Computed values

At the r2SCAN meta-GGA level, B2 AgMg (space group Pm-3m) (remark: without LO-TO splitting) shows a highest phonon wavenumber at q = 0 (without LO–TO splitting) of 208 1/cm.
According to rigid-ion Morse (force field), Zn2CaO3 (space group C2) has a volume of 13.5 Å³/atom.
According to PBE+D3(BJ), tetragonal BiOCl (space group P4/nmm) (at 8 GPa) (remark: without LO-TO splitting) has a highest phonon wavenumber at q = 0 (without LO–TO splitting) of 489 1/cm.
At the MACE-MPA-0 (machine-learned potential) level, W2Zr3Si3 (space group P6_3/mcm) shows a volume of 16.9 Å³/atom.
At the GFN1-xTB (tight binding) level, GaAl3P3As (space group R3m) (+2.4% uniaxial strain along [0001]) shows a strain energy Es of 4.374 meV/atom and a stress along the uniaxial loading direction (positive for tension) of 2.704 GPa.
At the DFT (PBEsol) level, LuYOsMg (space group F-43m) shows a mass density of 9.617 g/cm3, an average nearest-neighbour interatomic distance of 2.994 Å, an a of 6.913 Å and an average distance from the Mg site to its 8 nearest neighbors of 2.994 Å.
According to DFT (PBEsol), CuNd2S4 (space group I4/mmm) (remark: doubtful) has an electronic density of states near the Fermi level (within about 0.2 eV) of 0.882 states/eV per atom and a near-EF spin polarization of 76.99 %.
At the rev-vdW-DF2 level, GeGa4Te7 (space group P-3m1) shows a volume of 26.6 Å³/atom.
At the DFT (PBEsol) level, ZrTiCu2 (space group P4mm) (+0.5% biaxial strain in the (001) plane) shows an out-of-plane strain normal to (001) of -0.815 %.
At the GW (G0W0 from PBE) level, wurtzite SnC (space group P63mc) (+1.5% biaxial strain in the (0001) plane, other dimensions held) shows a computed VBM–CBM gap of 1.05 eV.
As measured, Li2Ca (P63/mmc) has a formation enthalpy of -0.02798 eV/atom (solution calorimetry in liquid Al). According to DFT-LDA, Li2Ca (space group I4/mmm) has a formation enthalpy of 0.01 eV/atom.
According to MACE-MPA-0 (machine-learned potential), InScSi2O7 (space group C2) (+2% uniaxial strain along [010]) has a strain energy Es of 2.108 meV/atom and a stress along the uniaxial loading direction (positive for tension) of 2.805 GPa.